* SrCaFeGeO6 (space group F-43m): PBEsol+U+SOC net spin moment 0.49 μB per atom
* Mo2Co5Ni (space group Amm2): r2SCAN net spin moment 0.43 μB per atom
* RuPtAgAl (space group F-43m): LAK (remark: doubtful: the run may have ended in a false, metastable or unconverged electronic or spin state) net spin moment 0.00 μB per atom
* EuSe2 (space group I4/mmm): r2SCAN net spin moment 2.12 μB per atom [measured: EuSe2 (tetragonal, I4/mcm): saturation moment per atom = 2.333 μB (single crystal, in a saturating field, 2 K, isothermal magnetisation)]
* Ni3Ir2Co5 (space group P3m1): v2-sregTM net spin moment 1.15 μB per atom
* Au5Mn2Sb (space group I4/mmm): r²SCAN+rVV10 net spin moment 0.00 μB per atom
* FeSn2 (space group I4/mcm): MVS net spin moment 0.60 μB per atom
* Mn2Fe3Tl4 (space group P-3m1), under 12 GPa pressure: r2SCAN net spin moment 1.68 μB per atom
* USb (space group P6_3/mmc), input structure: wurtzite (B4): PBEsol+SOC net spin moment 1.25 μB per atom
* CeCoSi (space group P4/nmm), +0.75% uniaxial strain along [001]: PBEsol net spin moment 0.39 μB per atom
* Sc3CoAu2 (space group P4/mmm): PBEsol+SOC net spin moment 0.08 μB per atom
* Co4Ni4N (space group I4/mmm), [001] axis strained uniaxially by +3.6%: PBEsol+SOC net spin moment 0.83 μB per atom
* BaSrMn4O8 (space group P-31m): LDA net spin moment 1.14 μB per atom
* Fe4MnPd3 (space group P4/mmm): r2SCAN net spin moment 2.11 μB per atom
* Fe3Ir (space group P4/mmm), ε_biax = +2.4% in the (001) plane: WC net spin moment 2.15 μB per atom
* PtNi4 (space group I4/m): BLYP net spin moment 0.56 μB per atom
* Ag2CuF4 (space group Cmce), ε_biax = +1% in the (001) plane: mTASK net spin moment 0.14 μB per atom
* Fe4O5 (space group Cmcm): rev-vdW-DF2 (remark: not the ground state) net spin moment 1.68 μB per atom
* Mn2AlB2 MAB phase, ε_biax = +1.2% in the (001) plane: r²SCAN+rVV10 net spin moment 0.20 μB per atom
* Ti2NbVO8 (space group P2/m), +0.5% biaxial strain in the (001) plane: HSE06 net spin moment 0.17 μB per atom
* FeTi2Ga2 (space group P4/mbm): r2SCAN net spin moment 0.24 μB per atom
* FeCo2Sn (space group P4/mmm), ε_biax = +0.8% in the (001) plane: PBEsol net spin moment 1.32 μB per atom [measured: FeCo2Sn (Fm-3m): saturation moment per atom = 1.295 μB (film, 5 K, magnetometry)]
* Hf2CrMn (space group Fm-3m), -2% uniaxial strain along [111]: r²SCAN+SOC net spin moment 0.68 μB per atom
* CrBiTe2 (space group R-3m), under 3 GPa pressure: HSE06 net spin moment 0.00 μB per atom
* Cr3Pt5 (space group P4/mmm), on the lattice of V3Pt5: PBEsol net spin moment 0.09 μB per atom
* Fe2InSi (space group P4/mmm), ↑↓↑↓ spin stacking of (110) planes: TM net spin moment 0.00 μB per atom
* Fe3CoMnNi (space group P4mm), ε_biax = +1.6% in the (001) plane: PBEsol net spin moment 1.81 μB per atom
* MnPd8 (space group I4/mmm), spins ferromagnetic: PBEsol net spin moment 0.57 μB per atom
* FePt2Pd6 (space group C2/m), [001]–[010] shear strain: +4.5%: r2SCAN net spin moment 0.63 μB per atom
* CrHfCN (space group Fdd2): GAM net spin moment 0.67 μB per atom
* MnFeGe (space group P6_3/mmc): PBEsol+SOC net spin moment 0.90 μB per atom
* Ag2MnSO6 (space group R3): PBEsol net spin moment 0.30 μB per atom